Simulation summary

Formula & Symmetry & Case & Method & Result & lab value \\
\hline
LiSbS₂ & Cc, #9 & - & hybrid DFT (HSE06) & calculated band gap 1.14 eV & - \\
Pa₅AlSb₃ & P6₃/mcm, #193 & - & r2SCAN+rVV10 & compression modulus 108 GPa & - \\
ordered K₀.₅Na₀.₅Bi & P4/mmm, #123 & - & r2SCAN+rVV10 & average volume per atom 30.3 Å³ per atom & - \\
LiBi(IO₃)₄ & Cc, #9 & - & hybrid DFT (HSE06) & calculated band gap 4.30 eV & - \\
YBrCl₆ & C2/c, #15 & - & r2SCAN+rVV10 & volumetric mass density 2.64 g/cm^3; signed distance to the hull of all other phases (positive above) 79 meV per atom; cohesive energy (E_coh) 3.07 eV atom⁻¹ & - \\
Hg2GeSe4 & Pc & - & r2SCAN+rVV10 & highest hole effective mass in any crystal direction 1.54 m0; energy separation to the next band at the valence band maximum 0.16 eV; smallest splitting between the lowest and next conduction bands near the conduction band minimum 0.70 eV; closest approach in energy of the top valence band to the next lower band around the VBM 0.07 eV; heavier-carrier mean m* 0.57 m0 & - \\
NbFeRh2 & P4/mmm & - & DFT (r2SCAN) & site magnetic moment (max.) 3.43 Bohr magnetons; magnetisation μ_0M 0.00 T; absolute DOS spin polarization at E_F 0.0 %; E(lowest non-FM order) − E(FM) -20.9 meV per magnetic atom & - \\
Th2PtGe2 & P63/mmc & - & DFT (r2SCAN) & E_f -1.05 eV atom⁻¹ & - \\
CaPd & Cmcm, #63 & - & DFT (r2SCAN) & average volume per atom 23.2 Å³ per atom & - \\
NaSr₃Mg₄Rh₂ & Pm, #6 & wavelength: 633, thickness: 10 & r2SCAN, for the best-conducting or the mean polarisation & E_pl of the lowest plasmon mode (best-conducting or average polarization) 6.30 eV & - \\
NiPdSb & P4/nmm & - & DFT (PBE) & magnetization M 0.00 μ_B/atom & - \\
RhIrS₃ & P2/c, #13 & temperature: 300 & Boltzmann equation in PET-MAD, on a structure that the potential relaxed and DFT didn't & MLIP-BTE fraction of phonon thermal conductivity arising from intermode tunneling at room temperature 1 %; τ_4ph⁻¹/τ_tot⁻¹ for heat-carrying phonons at room temperature (machine-learned potential, Boltzmann equation) 2 %; phonon mean-free-path at a normalised accumulated thermal conductivity of 0.5 at room temperature (Peierls–Boltzmann equation, ML interatomic potential) 109.4 nm & - \\
rhombohedral germanium telluride & - & - & DFT (r2SCAN) & volumetric mass density 5.94 g/cm^3; signed distance to the hull of all other phases (positive above) 36 meV per atom; cohesive energy (E_coh) 3.10 eV atom⁻¹ & density 6.14 g/cm³, cohesive energy 589 kJ/mol, or 3.05 eV per atom (heats of formation) \\
Li₂B₃N₃I₂ & P321, #150 & - & DD-RSH-CAM with spin-orbit coupling & calculated band gap 6.43 eV & - \\
rock-salt PbTe & Fm-3m & - & r2SCAN+rVV10 & average volume per atom 34.2 Å³ per atom & volume 33.73 Å³/atom (diffraction) \\
Na₂PtTe & Cmcm, #63 & - & r2SCAN+rVV10 & E_f -0.67 eV atom⁻¹ & - \\